DFT results

La₂Ni₃IrGe₄ in P4mm, No. 99 by DFT (r2SCAN) -> V/N 17.6 Å³/atom
Ag₂Co₂NpS₆ in C2/m, No. 12 by DFT (r2SCAN) -> V/N 18.1 Å³/atom
HgGa₂TeS₃ in P1, No. 1 by r2SCAN+rVV10 -> V/N 24.8 Å³/atom
La₄CoTe₂ in I4/mmm, No. 139 by r2SCAN+rVV10 -> V/N 30.3 Å³/atom
U2W3Si4 in P21/c by DFT (r2SCAN) -> V/N 16.8 Å³/atom
CsNa2SbO4 in I-42m by DFT (r2SCAN) -> V/N 18.2 Å³/atom
C19H14NP in P-1 by r2SCAN+rVV10 -> V/N 10.1 Å³/atom
Ba₂Nd₂Cu₂Ti₂O₁₁ in P4/mmm, No. 123 by r2SCAN+U -> V/N 12.8 Å³/atom; vs experiment: volume 12.70 Å³/atom (diffraction)
Sr₂AgGeSi₂ in Fmmm, No. 69 by DFT (r2SCAN) -> V/N 24.3 Å³/atom
Na₂EuIO₆ in P2₁/c, No. 14 by DFT (r2SCAN) -> V/N 12.9 Å³/atom
ErHPo in P-6m2 by DFT (r2SCAN) -> V/N 20.1 Å³/atom
CaCu₂Zn₂ in I4/mmm, No. 139 by DFT (r2SCAN) -> V/N 17.2 Å³/atom
Y₃Co₂Al₇ in R3̄m, No. 166 by DFT (r2SCAN) -> V/N 18.1 Å³/atom
CaPb(CO₃)₂ in R3̄, No. 148 by DFT (r2SCAN) -> V/N 13.4 Å³/atom
Hf5Sn3N in P63/mcm by DFT (r2SCAN) -> V/N 19.1 Å³/atom
TbH3 in Fm-3m by DFT (r2SCAN) -> V/N 8.7 Å³/atom
La₃CoIn₃Ge₂ in P6̄2m, No. 189 by DFT (r2SCAN) -> V/N 24.4 Å³/atom
CrV₃O₈ in Cm, No. 8 by r2SCAN+U -> V/N 11.3 Å³/atom
rubidium hexafluorobismuthate in P4₂/mcm, No. 132 by DFT (r2SCAN) -> V/N 19.3 Å³/atom; vs experiment: RbBiF6 (R-3): volume 16.93 Å³/atom (diffraction)
FeCo2Al3 in P4/mmm by DFT (r2SCAN) -> V/N 11.8 Å³/atom
ScPdSn in P-62m by DFT (r2SCAN) -> V/N 19.8 Å³/atom
CaMgAg₄ in P6/mmm, No. 191 by DFT (r2SCAN) -> V/N 21.2 Å³/atom
KHoMo₂O₈ in Pbcn, No. 60 by DFT (r2SCAN) -> V/N 15.4 Å³/atom; vs experiment: volume 15.24 Å³/atom (273 K, diffraction)
KAg₄F₇ in Cm, No. 8 by DFT (r2SCAN) -> V/N 14.8 Å³/atom